Calculated properties

Ti2Ru4Ni2AlSi3 (space group I4mm) was studied in PET-OMat-S (machine-learned potential), where its shear modulus (Hill average) equals 88.47 GPa, its Young's modulus (Hill average) equals 232.3 GPa, its highest zone-centre vibration of the computed cell equals 412.8 cm⁻¹, its Poisson's ratio (Hill average) equals 0.313, its longitudinal speed of sound in a polycrystal equals 6.478 km/s and its transverse speed of sound in a polycrystal equals 3.381 km/s. In4GaAs2Sb3 (space group Imm2) was studied in PBEsol, where its shear modulus (Hill average) equals 22.81 GPa, its Young's modulus (Hill average) equals 59.15 GPa, its Poisson's ratio (Hill average) equals 0.296, its Vickers hardness (empirical estimate) equals 3.444 GPa, its longitudinal speed of sound in a polycrystal equals 3.742 km/s and its transverse speed of sound in a polycrystal equals 2.013 km/s. AsCu2NiS4 (space group I-42m) was studied in MACE-MPA-0 (machine-learned potential), where its shear modulus (Hill average) equals 17.64 GPa, its Young's modulus (Hill average) equals 48.22 GPa, its elastic constant C11 equals 77.69 GPa, its elastic constant C12 equals 53.90 GPa, its elastic constant C13 equals 51.34 GPa and its elastic constant C33 equals 76.17 GPa. Ta3Al2 (space group P4/mbm) was studied in PET-OMAD-S (machine-learned potential), where its shear modulus (Hill average) equals 99.91 GPa, its Young's modulus (Hill average) equals 250.5 GPa, its elastic constant C11 equals 292.1 GPa, its elastic constant C12 equals 118.1 GPa, its elastic constant C13 equals 117.3 GPa and its elastic constant C33 equals 242.0 GPa. Within PET-OMAD-S+D3(BJ) (machine-learned potential), As2BiCa4Mg2Sb (space group Cm) is found to have a shear modulus (Hill average) of 26.69 GPa, a Young's modulus (Hill average) of 66.40 GPa, a highest zone-centre vibration of the computed cell of 296.7 cm⁻¹, an energy of mixing from Ca2MgAsSb and Ca2MgAsBi in the Cmc21 structure of 0.486 meV/atom, a Poisson's ratio (Hill average) of 0.244 and a longitudinal speed of sound in a polycrystal of 4.228 km/s. ordered GeTe0.75Se0.25 (space group Pm-3m) was studied in rev-vdW-DF2, where its shear modulus (Hill average) equals 42.93 GPa, its Young's modulus (Hill average) equals 101.1 GPa, its highest zone-centre vibration of the computed cell equals 92.71 cm⁻¹, its Poisson's ratio (Hill average) equals 0.177, its longitudinal speed of sound in a polycrystal equals 4.250 km/s and its transverse speed of sound in a polycrystal equals 2.662 km/s. Within MACE-MPA-0 (machine-learned potential), Ag3Al4Co4CuNi4 (space group Immm) is found to have a shear modulus (Hill average) of 60.32 GPa, a Young's modulus (Hill average) of 160.1 GPa, a highest zone-centre vibration of the computed cell of 284.6 cm⁻¹, an energy of mixing from AlCoNiCu and AlCoNiAg in the Pmmm structure of 3.304 meV/atom, a Poisson's ratio (Hill average) of 0.327 and a longitudinal speed of sound in a polycrystal of 5.469 km/s. Co2Ni4Pd3 (space group C2/m) was studied in PET-OMat-S (machine-learned potential), where its shear modulus (Hill average) equals 73.87 GPa, its Young's modulus (Hill average) equals 194.8 GPa, its Poisson's ratio (Hill average) equals 0.318, its longitudinal speed of sound in a polycrystal equals 5.269 km/s, its transverse speed of sound in a polycrystal equals 2.721 km/s and its elastic Debye temperature equals 391.6 K. Within PBEsol+D3, Rb2InBr5 (space group P4/mmm) is found to have a shear modulus (Hill average) of 5.99 GPa, a Young's modulus (Hill average) of 16.18 GPa, an elastic constant C11 of 36.54 GPa, an elastic constant C12 of 4.58 GPa, an elastic constant C13 of 7.39 GPa and an elastic constant C33 of 53.31 GPa. Se5Zr (space group Cmcm) was studied in SevenNet-l3i5+D3(BJ) (machine-learned potential), where its shear modulus (Hill average) equals 7.67 GPa, its Young's modulus (Hill average) equals 21.06 GPa and its Poisson's ratio (Hill average) equals 0.372. Within SevenNet-l3i5 (machine-learned potential), Ru3Sc4Si (space group P4/mmm) is found to have a shear modulus (Hill average) of 31.84 GPa, a Young's modulus (Hill average) of 88.32 GPa, an elastic constant C11 of 185.8 GPa, an elastic constant C12 of 105.2 GPa, an elastic constant C13 of 104.7 GPa and an elastic constant C33 of 171.5 GPa. Within MACE-MPA-0 (machine-learned potential), GaPtSi (space group P4/nmm) is found to have a shear modulus (Hill average) of 21.48 GPa, a Young's modulus (Hill average) of 60.56 GPa, an elastic constant C11 of 150.4 GPa, an elastic constant C12 of 89.76 GPa, an elastic constant C13 of 101.0 GPa and an elastic constant C33 of 125.2 GPa. Within PET-OMat-S (machine-learned potential), CoIr2MoSi3Ti2 (space group Amm2) is found to have a shear modulus (Hill average) of 93.11 GPa, a Young's modulus (Hill average) of 243.6 GPa, a highest zone-centre vibration of the computed cell of 422.0 cm⁻¹, an energy of mixing from Ti2MoCo3Si3 and Ti2MoIr3Si3 in the Amm2 structure of -3.740 meV/atom, a Poisson's ratio (Hill average) of 0.308 and a longitudinal speed of sound in a polycrystal of 5.947 km/s. A-type lutetium oxide was studied in PBEsol, where its shear modulus (Hill average) equals 48.23 GPa, its Young's modulus (Hill average) equals 131.7 GPa, its elastic constant C11 equals 273.1 GPa, its elastic constant C12 equals 158.2 GPa, its elastic constant C13 equals 110.9 GPa and its elastic constant C33 equals 199.7 GPa. Experiment gives Lu2O3 (Ia-3) a Young's modulus of 204 GPa (powder, sonic resonance). Experiment gives Lu2O3 (Mn2O3 type, Ia-3) a shear modulus of 69.31 GPa (polycrystal, 293 K, 96% dense, resonance). ordered Mg0.5Hg0.5S (space group Cm) was studied in PBEsol, where its shear modulus (Hill average) equals 16.77 GPa, its Young's modulus (Hill average) equals 45.90 GPa, its Poisson's ratio (Hill average) equals 0.369, its longitudinal speed of sound in a polycrystal equals 4.010 km/s, its transverse speed of sound in a polycrystal equals 1.828 km/s and its elastic Debye temperature equals 212.9 K. Mn3Fe2Co2 (space group R-3m) was studied in MACE-MPA-0 (machine-learned potential), where its shear modulus (Hill average) equals 81.79 GPa, its Young's modulus (Hill average) equals 205.5 GPa, its elastic constant C11 equals 296.1 GPa, its elastic constant C12 equals 97.00 GPa, its elastic constant C13 equals 50.71 GPa and its elastic constant C33 equals 281.2 GPa. Within SevenNet-0 (machine-learned potential), C7Ta6W (space group C2/m) is found to have a shear modulus (Hill average) of 107.9 GPa, a Young's modulus (Hill average) of 291.1 GPa, a Poisson's ratio (Hill average) of 0.349, a longitudinal speed of sound in a polycrystal of 5.683 km/s, a transverse speed of sound in a polycrystal of 2.737 km/s and an elastic Debye temperature of 410.1 K. BaAg2SnS2Se2 (space group C2) was studied in PET-OMat-S+D3(BJ) (machine-learned potential), where its shear modulus (Hill average) equals 15.42 GPa, its Young's modulus (Hill average) equals 40.73 GPa, its Poisson's ratio (Hill average) equals 0.320, its longitudinal speed of sound in a polycrystal equals 3.253 km/s, its transverse speed of sound in a polycrystal equals 1.672 km/s and its elastic Debye temperature equals 187.9 K. Within SevenNet-0 (machine-learned potential), Fe7V6 (space group R-3m) is found to have a shear modulus (Hill average) of 52.68 GPa, a Young's modulus (Hill average) of 144.8 GPa, an elastic constant C11 of 300.4 GPa, an elastic constant C12 of 160.2 GPa, an elastic constant C13 of 154.4 GPa and an elastic constant C33 of 214.2 GPa. Within PET-OMat-S (machine-learned potential), Ca2Li3Pt3Sr4 (space group P1) is found to have a shear modulus (Hill average) of 12.00 GPa, a Young's modulus (Hill average) of 30.02 GPa, a highest zone-centre vibration of the computed cell of 409.4 cm⁻¹, an energy of mixing from Sr2PtLi and Ca2PtLi in the R3m structure of 2.982 meV/atom, a Poisson's ratio (Hill average) of 0.251 and a longitudinal speed of sound in a polycrystal of 2.803 km/s. Within PET-MAD-S 1.6 (machine-learned potential), AgCl3Sn (space group R-3) is found to have a shear modulus (Hill average) of 2.94 GPa, a Young's modulus (Hill average) of 8.45 GPa, an elastic constant C11 of 35.06 GPa, an elastic constant C12 of 28.85 GPa, an elastic constant C13 of 15.01 GPa and an elastic constant C33 of 25.37 GPa. Within PET-OMat-S (machine-learned potential), Ga2Pd6Sc (space group C2/m) is found to have a shear modulus (Hill average) of 20.81 GPa, a Young's modulus (Hill average) of 59.41 GPa, a Poisson's ratio (Hill average) of 0.427, a longitudinal speed of sound in a polycrystal of 4.123 km/s, a transverse speed of sound in a polycrystal of 1.469 km/s and an elastic Debye temperature of 198.3 K. AuIrNb3V3 (space group R3) was studied in PET-OMat-S (machine-learned potential), where its shear modulus (Hill average) equals 76.35 GPa, its Young's modulus (Hill average) equals 202.7 GPa, its highest zone-centre vibration of the computed cell equals 305.4 cm⁻¹, its energy of mixing from V6IrAu and Nb6IrAu in the Pm-3 structure equals 52.90 meV/atom, its Poisson's ratio (Hill average) equals 0.327 and its longitudinal speed of sound in a polycrystal equals 5.269 km/s. Within PET-MAD-S 1.6 (machine-learned potential), Ba3CaSeTe3 (space group Amm2) is found to have a shear modulus (Hill average) of 20.18 GPa, a Young's modulus (Hill average) of 50.64 GPa, a highest zone-centre vibration of the computed cell of 167.5 cm⁻¹, an energy of mixing from Ba3CaSe4 and Ba3CaTe4 in the Cmmm structure of 20.41 meV/atom, a Poisson's ratio (Hill average) of 0.255 and a longitudinal speed of sound in a polycrystal of 3.555 km/s. Mo2RhTa3 (space group Cmmm) was studied in PET-OMAD-S (machine-learned potential), where its shear modulus (Hill average) equals 88.55 GPa, its Young's modulus (Hill average) equals 235.2 GPa, its Poisson's ratio (Hill average) equals 0.328, its longitudinal speed of sound in a polycrystal equals 4.895 km/s, its transverse speed of sound in a polycrystal equals 2.478 km/s and its elastic Debye temperature equals 327.7 K. Ag6Hf3Ti2Zr (space group Cmm2) was studied in PET-OMat-S (machine-learned potential), where its shear modulus (Hill average) equals 46.86 GPa, its Young's modulus (Hill average) equals 122.9 GPa, its highest zone-centre vibration of the computed cell equals 229.6 cm⁻¹, its energy of mixing from HfZrAg2 and HfTiAg2 in the P4mm structure equals 7.018 meV/atom, its Poisson's ratio (Hill average) equals 0.311 and its longitudinal speed of sound in a polycrystal equals 4.137 km/s. B4CO4 (space group I-4) was studied in MACE-MPA-0 (machine-learned potential), where its shear modulus (Hill average) equals 185.0 GPa, its Young's modulus (Hill average) equals 435.3 GPa, its elastic constant C11 equals 437.4 GPa, its elastic constant C12 equals 171.7 GPa, its elastic constant C13 equals 105.2 GPa and its elastic constant C33 equals 392.9 GPa. Within r²SCAN, CuNi3O14V4 (space group P1) is found to have a shear modulus (Hill average) of 33.95 GPa, a Young's modulus (Hill average) of 91.08 GPa, a largest spin moment on one atom of 1.642 μB, an energy of mixing from Cu2V2O7 and Ni2V2O7 in the C2/c structure of 0.671 meV/atom, a Poisson's ratio (Hill average) of 0.342 and a longitudinal speed of sound in a polycrystal of 6.056 km/s. CaY4Pt5 (space group P4/mmm) was studied in PET-OMAD-S (machine-learned potential), where its shear modulus (Hill average) equals 37.99 GPa, its Young's modulus (Hill average) equals 101.0 GPa, its elastic constant C11 equals 146.1 GPa, its elastic constant C12 equals 78.28 GPa, its elastic constant C13 equals 74.29 GPa and its elastic constant C33 equals 143.1 GPa. Within PET-MAD-S 1.6 (machine-learned potential), Hf3N (space group P6322) is found to have a shear modulus (Hill average) of 90.81 GPa, a Young's modulus (Hill average) of 225.7 GPa, an elastic constant C11 of 259.1 GPa, an elastic constant C12 of 100.7 GPa, an elastic constant C13 of 75.52 GPa and an elastic constant C33 of 292.5 GPa. Within SevenNet-l3i5 (machine-learned potential), C2HfNTi2 (space group I4mm) is found to have a shear modulus (Hill average) of 162.0 GPa, a Young's modulus (Hill average) of 395.9 GPa, an elastic constant C11 of 456.3 GPa, an elastic constant C12 of 156.5 GPa, an elastic constant C13 of 114.2 GPa and an elastic constant C33 of 456.4 GPa. Within PET-OMat-S (machine-learned potential), Ta2Nb2Se3S3 (space group Pm) is found to have a shear modulus (Hill average) of 39.36 GPa, a Young's modulus (Hill average) of 100.4 GPa, a highest zone-centre vibration of the computed cell of 381.8 cm⁻¹, an energy of mixing from Nb4Se3S3 and Ta4Se3S3 in the Pm structure of -4.601 meV/atom, a Poisson's ratio (Hill average) of 0.276 and a longitudinal speed of sound in a polycrystal of 4.123 km/s.